We ran rVV10 on ordered W0.25Mo0.75Te2 (space group Pmm2) and found that its formation enthalpy is -0.1 eV per atom.
When the magnesium zinc oxide MgZn2O3 (space group Imm2) (+2% strain along [010], no Poisson relaxation) is calculated with DFT (PBE) (remark: doubtful), the harmonic average of the effective mass of holes over crystal directions is 0.654 m_e.
When BeSeTeZn (space group R3m) is calculated with MACE-MPA-0 (machine-learned potential), the volume is 23 Å^3/atom.
When ordered Cd0.625Zn0.375S0.875Se0.125 (space group P3m1) is calculated with HSE06@PBE, the theoretical smallest valence-to-conduction band gap at the same k-point is 1.500 eV.
We ran DFT (PBE) on PtCuAl intermetallic (space group P3m1) and found that its formation enthalpy is -0.3 eV per atom.
When ordered Zn0.5Hg0.5S0.5Te0.5 (space group Pmm2) (under +1.5% shear between [100] and [001]) is calculated with Stillinger-Weber (force field) (remark: without LO-TO splitting), the ω_max(Γ) is 419 cm⁻¹.
We ran optB86b-vdW on Pb3STe2 (space group Cmmm) (remark: doubtful: so small a gap may close between the k-points) and found that its theoretical band gap E_g is 0.0 eV.
When ilmenite-type LiNbO3 (space group R-3) is calculated with GW (G0W0@PBE), the theoretical smallest valence-to-conduction band gap at the same k-point is 5.744 eV. Experimentally, LiNbO3 (R3c) has a smallest direct gap of 3.8 eV (single crystal, optical absorption).
When NaO (space group P-62m) is calculated with DFT (PBE) (remark: doubtful: the cell isn't fully relaxed), the theoretical band gap E_g is 1.7 eV.
When MoWN2 (space group P3m1) is calculated with r2SCAN meta-GGA, the theoretical band gap E_g is 0.0 eV.
We ran DFT (PBE) on cubic F2Sr (space group Fm-3m) (-0.5% (110) biaxial strain) (remark: without LO-TO splitting) and found that its ω_max(Γ) is 275 cm⁻¹. Measurements on unstrained F2Sr (fluorite, Fm-3m) find a highest zone-centre phonon of 383 cm⁻¹ (300 K).
We ran r2SCAN meta-GGA on As2In3P (space group C222) and found that its theoretical band gap E_g is 0.4 eV. Experiment gives As2In3P (alloy, F-43m) a band gap of 0.7 eV (0 K, transmission edge and photoluminescence).
When the indium gallium arsenide In4Ga3As7 (space group R3m) (-2% (0001) biaxial strain) is calculated with r2SCAN meta-GGA, the volume is 25 Å^3/atom.
When beta-N4Sn3 is calculated with LDA (VWN) (remark: doubtful: the gap is so narrow that the bands may be crossed or inverted), the theoretical band gap E_g is 0.1 eV. In the lab, N4Sn3 (γ, spinel, Fd-3m) shows a band gap of 1.55 eV.
We ran PBE+D3(BJ) on the cadmium gallium lead oxide CdGa2PbO6 (space group P-3m1) and found that its electronic density of states near the Fermi level (within about 0.2 eV) is 0.313 states/eV per atom.
We ran DFT (PBE) on TaIr3 intermetallic (space group Pm-3m) (constrained to the HfIr3 lattice) (remark: without LO-TO splitting) and found that its ω_max(Γ) is 155 cm⁻¹.
We ran LAK on ordered Mg0.25Zn0.75O (space group Pmm2) (remark: doubtful) and found that its harmonic average of the effective mass of holes over crystal directions is 0.789 m_e.
We ran DFT (PBE) on MnFeCo intermetallic (space group I4mm) (uniaxially strained by +2% along [100]) and found that its electronic density of states near the Fermi level (within about 0.2 eV) is 1.149 states/eV per atom, its mean Fermi velocity ⟨v_F⟩ is 2.783 10⁵ m/s, its spin polarization near the Fermi level is 37.26 % and its largest single-site spin moment (m_max) is 2.366 μ_B.
When Cr3PO7 (space group R3m) is calculated with DFT (PBE), the volume is 12 Å^3/atom.
We ran rev-vdW-DF2 on CdIn2Se4 (space group P-42m) (+1% biaxial strain in the (001) plane) and found that its theoretical band gap E_g is 0.8 eV. In the lab, unstrained CdIn2Se4 (α, P-42m) shows a band gap of 1.61 eV (83 K, indirect, photoconductivity).
We ran r2SCAN+rVV10 on SrO2 (space group I4/mmm) and found that its volume is 14 Å^3/atom. Measurements on it find a volume of 13.76 Å³/atom (diffraction).
When CoNiAl2 intermetallic (space group P2/m) is calculated with DFT (PBEsol), the formation enthalpy is -0.3 eV per atom.
When the zinc tin nitride ZnSnN2 (space group F-43m) is calculated with PET-OMAD-S (machine-learned potential), the G_VRH is 59.68 GPa, the VRH-averaged elastic modulus E is 156.0 GPa, the highest zone-center phonon frequency of the computed cell is 613.1 cm⁻¹ and the ΔE relative to the R3m configuration is 7.713 meV atom⁻¹.
When an ultrathin sheet of MoNbSe2Te2 (biaxial strain ε_∥ = -1.5%) is calculated with DFT (PBEsol), the mean distance to the closest neighbouring atom is 2.616 Å, the height difference Δz between the highest and lowest atoms is 3.986 Å, the shortest bond length from Se to its first coordination sphere is 2.522 Å and the maximum distance from Se to its first-shell neighbors is 2.639 Å.
When ScV2N2Br (space group P-6m2) (+4.5% uniaxial strain along [1-100]) is calculated with optB88-vdW, the volume is 14 Å^3/atom.
We ran SevenNet-l3i5 (machine-learned potential) on ordered ZnSe0.5Te0.5 (space group P3m1) and found that its volume is 27 Å^3/atom.
We ran PBE+D3(BJ) on MgGeN2 (space group P3m1) and found that its lowest zone-center optical phonon frequency (negative if imaginary) is 154.7 cm⁻¹.
We ran r2SCAN meta-GGA on Ti3SnO4 (space group Imm2) (remark: doubtful: it includes the strain energy of another functional's geometry) and found that its formation enthalpy is -2.3 eV per atom.
We ran PBE+U on the manganese zinc oxide Mn3Zn5O8 (space group Cm) and found that its volume is 13 Å^3/atom.
We ran SevenNet-l3i5 (machine-learned potential) on Ge2O8PbSi (space group P3) and found that its formation enthalpy is -1.6 eV per atom.
When ordered Ta0.5Nb0.5HfGe2 (space group Pmmm) (+2.4% biaxial strain parallel to (001), zero out-of-plane strain) is calculated with DFT (PBEsol), the mean distance to the closest neighbouring atom is 2.692 Å, the shortest bond length from Ge to its first coordination sphere is 2.672 Å and the maximum distance from Ge to its first-shell neighbors is 3.158 Å.
When Mo5B6 (space group Cmmm) (+3% biaxial strain in the (001) plane) is calculated with PW91 (remark: doubtful: the average over energy may be far from the value at the Fermi level itself, and can even change the other way), the electronic density of states near the Fermi level (within about 0.4 eV) is 0.421 states/eV per atom.